Calculated properties

the RPA on the rivals' mixture (on r2SCAN's orbitals) run on NbGaSi (Cmcm) finished: energy above the rivals' mixture by the RPA = 10 meV per atom
an optimally tuned hybrid (PBE-based, with a spin-orbit correction) run on lead metatantalate (Pnma) finished: calculated excess of the least direct gap over the band gap, by the optimally tuned hybrid = 0.08 eV
r2SCAN run on Bi6CoO12 (P-1) finished: formation energy = -1.12 eV/atom
HSE06+D3 run on Cs3Hg2MnCl9 (R-3m) finished: calculated band gap = 2.25 eV
a hydrogen-like model (on r2SCAN+rVV10's band mass) run on AgCuInGaTe4 (I-4), interstitial F (remark: a hydrogen-like estimate) finished: defect's acceptor level, above the valence-band top = 0.03 eV, defect's deepest level, from the nearer band edge = 0.03 eV
r2SCAN run on Sr2TeF2 (P-3m1) finished: net magnetic moment = 0.00 μB/atom
HSE06 run on CuGa2AsS2 (I-4m2) finished: complexity factor of the holes in HSE06 = 1.3, hole mass in HSE06, in the lightest direction = 0.60 mₑ, hole mass in HSE06, in the heaviest direction = 0.77 mₑ, least vertical distance from the holes' band to the next, near its edge, in HSE06 = 0.03 eV, assured complexity factor of the holes in HSE06 = 1.3, assured density-of-states mass of the holes in HSE06 = 0.77 mₑ
the study of a defect (r2SCAN+rVV10, against HSE06's band edges) run on 2H-tungsten(IV) sulfide (P6_3/mmc), point defect P(S) finished: defect's formation energy in mid-gap, under the growth that favours it = 0.50 eV
r2SCAN run on CuPtSbS2 (Cmc2_1), point defect V(S)^× finished: change of the net moment by a vacancy = 0.00 μB
r2SCAN+rVV10 run on Ga2TeSe2 (I4_1md) finished: volume = 28.3 Å³/atom; vs experiment: volume = 28.26 Å³/atom (diffraction)
r2SCAN run on silver thioaluminate (P3m1) finished: density = 4.51 g/cm³, energy above competing phases = 75 meV/atom, cohesive energy = 3.93 eV/atom; vs experiment: AgAlS2 (chalcopyrite, I-42d): density = 3.94 g/cm³
HSE06 run on Ba3GeO4 (Pmn2_1) finished: calculated least direct gap = 3.59 eV, calculated band gap with spin-orbit coupling = 3.58 eV
r2SCAN run on CdZn7Se8 (F-43m) finished: density = 5.32 g/cm³, energy above competing phases = 12 meV/atom, cohesive energy = 2.80 eV/atom
r2SCAN run on La2Pd3Ga2 (Cmcm) finished: bulk modulus = 93 GPa
HSE06 run on AgAl7W12O48 (P1) finished: calculated least direct gap = 2.22 eV
r2SCAN run on CrTi4S8 (C2/m) finished: largest atomic moment = 2.92 μB, magnetisation = 0.00 T, size of the spin polarisation at Fermi level = 0.00 %, lead of parallel spins over the best other order = -58 meV per magnetic atom
HSE06 with spin-orbit coupling where it matters, averaged at 300 K, over all directions run on MgSiAsP (I2_12_12_1) finished: mean hole mass in HSE06 = 0.45 mₑ
r2SCAN+rVV10 run on Na2CdS2 (P3m1) finished: volume = 21.7 Å³/atom
r2SCANh run on PrSc24In7S48 (R3) (remark: 4f levels left out) finished: calculated band gap = 2.37 eV
r2SCAN run on LiSc4Pt3 (I4/mmm) finished: bulk modulus = 110 GPa
r2SCAN run on Ba2BeP2 (Ibam), (130) surface finished: surface energy = 0.44 J/m2
HSE06 run on Y4AgTe (Pnma) finished: calculated band gap = 0.00 eV
r2SCAN run on V15CoC8 (Cm), dilute Co impurity finished: heat of solution of the dopant = 1.44 eV, heat of solution of the dopant at saturation = 1.47 eV, change of volume by one atom of the dopant = -2.3 Å³, binding energy of the dopant with a vacancy = 0.88 eV
HSE06 run on BeGeAs2 (I-42d) finished: calculated least direct gap = 1.69 eV
r2SCAN+U run on Sr16Sc7GaW8O48 (P-1) finished: volume = 12.9 Å³/atom
HSE06 with independent particles, at 589 nm run on CeNi(BO3)2 (R-3), wavelength: 589 finished: refractive index at 589 nm, if that lies below the direct gap, on HSE06's bands = 2.04, birefringence at 589 nm, if that lies below the direct gap, on HSE06's bands = 0.075
r2SCANh run on HfSn15S32 (R-3m) finished: calculated band gap with spin-orbit coupling = 1.99 eV, density = 4.39 g/cm³, energy above competing phases = 15 meV/atom
r2SCAN run on Li2Ni3Zn4 (P-3m1) finished: bulk modulus = 113 GPa
r2SCAN run on Ta5W4 (112) (I4/mmm) finished: work function = 4.55 eV
r2SCAN run on InGeTe3 (P-31m) finished: volume = 33.5 Å³/atom
r2SCAN run on WRu3In2 (Cmmm) finished: bulk modulus = 216 GPa
RPBE run on Ti3Nb2MoB4 (100) (Amm2), slab: large finished: adsorption energy of OH by RPBE = -2.155 eV